PBEsol+U run on Ca2Cu2SiGe (space group No. 187) finished: average volume per atom = 19.6 Å³ per atom
LDA run on RbNaAu4P2 (space group No. 82) finished: average volume per atom = 28.2 Å³ per atom
LDA run on InGa3P2As2 (space group Amm2) finished: average volume per atom = 22.1 Å³ per atom
PBEsol run on InAl3N4 (space group Amm2) finished: average volume per atom = 11.6 Å³ per atom
HSE06 run on BaHfPb2O6 (space group No. 99) finished: average volume per atom = 14.9 Å³ per atom
PBEsol run on cubic K2LiAlH6, -0.8% biaxial strain in the (001) plane finished: average volume per atom = 11.3 Å³ per atom
MACE-MPA-0 (machine-learned potential) run on Na2SnTeO6 (space group No. 146), +1% uniaxial strain along [0001] finished: average volume per atom = 13.7 Å³ per atom [measured: unstrained Na2SnTeO6 (P21/c): volume 11.35 Å³/atom (diffraction)]
PBEsol run on Ti3C (space group Cmmm) finished: average volume per atom = 14.1 Å³ per atom
HSE06 run on YAuSi (space group No. 186) finished: average volume per atom = 20.3 Å³ per atom [measured: volume 20.03 Å³/atom (diffraction)]
rMS-RPBEl run on HfIn (space group No. 11) finished: average volume per atom = 21.6 Å³ per atom
r2SCAN+rVV10 run on BeCu2GeSeS3 (space group No. 8) finished: average volume per atom = 17.7 Å³ per atom
HSE06 run on NaAg2ScCl6 (space group R-3), +1% uniaxial strain along [1-100] finished: average volume per atom = 24.7 Å³ per atom
SevenNet-l3i5 (machine-learned potential) run on LiZnP (space group F-43m) finished: average volume per atom = 15.9 Å³ per atom [measured: volume 16.08 Å³/atom (diffraction)]
EAM (force field) run on AuPt3 (space group No. 139) finished: average volume per atom = 15.5 Å³ per atom
PBEsol run on MgHgBeS3 (space group No. 44), -1.5% biaxial strain in the (001) plane finished: average volume per atom = 20.0 Å³ per atom
PBEsol run on kesterite BeCu2SnS4 finished: average volume per atom = 18.0 Å³ per atom